{"compound": "orthorhombic SrLu₂O₄", "space_group": "Cmcm", "method": "r2SCAN meta-GGA", "calculated E_g [eV]": 3.45}
{"compound": "PaTaO5", "space_group": "C2/c", "method": "r2SCAN meta-GGA", "crystallographic density D_x [g/cm^3]": 8.22, "energy above the convex hull of competing phases [meV atom⁻¹]": -10, "cohesive energy (E_coh) [eV/atom]": 7.53}
{"compound": "Cs4FeTe2I2", "space_group": "Immm", "method": "r2SCAN+rVV10", "total magnetic moment per atom [μB/atom]": 0.00}
{"compound": "orthorhombic K₄MgZnSn₂", "space_group": "Pmma", "method": "r2SCAN meta-GGA", "calculated E_g [eV]": 0.00}
{"compound": "orthorhombic Ba₂Ag₄HgAl₅", "space_group": "Amm2", "method": "r2SCAN meta-GGA", "E_f [eV/atom]": -0.30}
{"compound": "tetragonal BaSrHf₂O₆", "space_group": "I4̄2m", "method": "r2SCAN meta-GGA", "crystallographic density D_x [g/cm^3]": 7.96, "energy above the convex hull of competing phases [meV atom⁻¹]": 14, "cohesive energy (E_coh) [eV/atom]": 7.00}
{"compound": "triclinic NaCa₂Fe₂O₅", "space_group": "P1", "method": "r2SCAN+U", "total magnetic moment per atom [μB/atom]": 0.00}
{"compound": "rhombohedral Cr₇O₁₂", "space_group": "R3c", "method": "r2SCAN+U", "E_f [eV/atom]": -2.16}
{"compound": "monoclinic Li₃B₁₃N₁₄", "space_group": "Pm", "method": "r2SCANh", "calculated E_g [eV]": 1.19}
{"compound": "Li2NiF5", "space_group": "C2/m", "method": "r2SCAN+U", "calculated smallest direct band-gap energy E_g,dir [eV]": 1.75}
{"compound": "monoclinic ordered SnSe₀.₇₅S₀.₂₅", "space_group": "Pm", "method": "HSE06+D3", "E_f [eV/atom]": -0.51}
{"compound": "Ag2TcCl6", "space_group": "Fm-3m", "method": "r2SCAN+rVV10", "max. atomic moment [Bohr magnetons]": 1.98, "volume magnetization μ_0M [T]": 0.00, "E(lowest non-FM order) − E(FM) [meV per magnetic atom]": -35}
{"compound": "tetragonal VRh₂Al₂", "space_group": "P4mm", "method": "PBEsol, at 300 K with vibrations", "PBEsol volume at 300 K including vibrational effects [Å^3/atom]": 13.27}
{"compound": "hexagonal ZrMoC₂", "space_group": "P6₃/mmc", "method": "r2SCAN meta-GGA", "total magnetic moment per atom [μB/atom]": 0.00}
{"compound": "TcCl3", "space_group": "R-3c", "method": "r2SCAN meta-GGA", "total magnetic moment per atom [μB/atom]": 0.00}
{"compound": "orthorhombic LiPO₃", "space_group": "Pbcm", "method": "r2SCAN+D4", "crystallographic density D_x [g/cm^3]": 2.59, "observed": "LiPO3 (monoclinic, P2/c): density 2.461 g/cm³"}
{"compound": "Lu2Pd4ZnSn", "space_group": "P4/mmm", "method": "DFT (PBE)", "volume [Å^3/atom]": 18.3}
{"compound": "ZrCo3Ni2", "space_group": "P6/mmm", "method": "DFT (PBE)", "max. atomic moment [Bohr magnetons]": 1.46, "volume magnetization μ_0M [T]": 0.65, "magnitude of the spin polarization at the Fermi level [%]": 54, "E(lowest non-FM order) − E(FM) [meV per magnetic atom]": 20}
{"compound": "monoclinic ordered AtI₀.₅Cl₀.₅", "space_group": "Pm", "method": "r2SCAN+rVV10", "crystallographic density D_x [g/cm^3]": 5.93}
{"compound": "rhombohedral CsAuCl₆", "space_group": "R3̄m", "method": "r2SCAN+rVV10", "crystallographic density D_x [g/cm^3]": 3.95, "energy above the convex hull of competing phases [meV atom⁻¹]": 117, "cohesive energy (E_coh) [eV/atom]": 2.40}
{"compound": "hexagonal Eu₃Be₃AsP₂", "space_group": "P6̄2m", "method": "r2SCAN meta-GGA", "remark": "metallic, and in good metals electrons carry most of the heat", "Debye sound velocity [km/s]": 3.46, "fastest elastic wave speed in any crystal direction [km/s]": 5.35, "minimum acoustic velocity v_min over all propagation directions [km/s]": 2.78, "polycrystalline specific acoustic impedance ρv_L [MRayl]": 31.0, "Cahill–Watson–Pohl κ_L,min at T = 300 K [W/m·K]": 0.82}
{"compound": "Heusler ScCu₂Ga", "space_group": "Fm3̄m", "method": "r2SCAN meta-GGA", "volume [Å^3/atom]": 14.4, "observed": "volume 14.59 Å³/atom (diffraction)"}
{"compound": "triclinic BeBCN₃", "space_group": "P1", "method": "derived from r2SCAN and from AFQMC on cohesion (with the RPA's size correction)", "cohesive energy per unit volume (AFQMC) [eV/Å³]": 0.653}
{"compound": "Ni2P2O7", "space_group": "C2/m", "method": "r2SCAN+U", "crystallographic density D_x [g/cm^3]": 4.18, "observed": "density 4.1698 g/cm³ (β, single crystal, 853 K, X-ray density, high-temperature Weissenberg X-ray)"}